[r²SCAN+rVV10] titania [#33]: calculated minimum vertical band gap = 3.841 eV; vs experimental value: TiO2 (anatase, I41/amd): smallest direct gap = 3.98 eV (experiment quoted from earlier work)
[HSE06] WMnFeAl [#216] (remark: doubtful): calculated minimum vertical band gap = 0.513 eV
[LDA] Ca2GeI6 [#166]: calculated minimum vertical band gap = 2.032 eV
[DSH] ordered Mg0.75Zn0.25Se [#121]: calculated minimum vertical band gap = 4.059 eV
[PBEsol] CaMgGe [#216]: calculated minimum vertical band gap = 1.134 eV
[LDA+SOC] ScAgSe2 [#160]: calculated minimum vertical band gap = 1.092 eV
[PBEsol] BaAl2Te4 [#97]: calculated minimum vertical band gap = 1.648 eV
[r2SCAN] Cd6S3Se2Te [#156]: calculated minimum vertical band gap = 0.344 eV
[RS-DDH] CaRhO6Br [#149], using the CaRhO6I cell parameters: calculated minimum vertical band gap = 1.481 eV
[r2SCAN] chalcostibite copper antimony disulfide: calculated minimum vertical band gap = 0.986 eV; vs experimental value: smallest direct gap = 1.45 eV (powder, diffuse reflectance)
[SCAN+rVV10] CdBe4S2Se3 [#44], uniaxially strained by +3% along [010]: calculated minimum vertical band gap = 2.534 eV
[DSH+SOC] half-Heusler TiPtGe [#216]: calculated minimum vertical band gap = 2.332 eV
[WC] CsSnSe3 [P-1]: calculated minimum vertical band gap = 1.291 eV
[CAM-B3LYP] Rb4I3BrF4 [#38], uniaxially strained by +0.5% along [001]: calculated minimum vertical band gap = 5.777 eV
[HISS] tin(IV) sulfide [#227], sheared by +3.6% between the [001] and [110] axes: calculated minimum vertical band gap = 2.404 eV; vs experimental value: unstrained SnS2 (P-3m1): smallest direct gap = 2.88 eV (optical measurement)
[GW (G₀W₀@HSE06)] MgCd2WO6 [#146], sheared by +3% between the [0001] and [11-20] axes: calculated minimum vertical band gap = 4.250 eV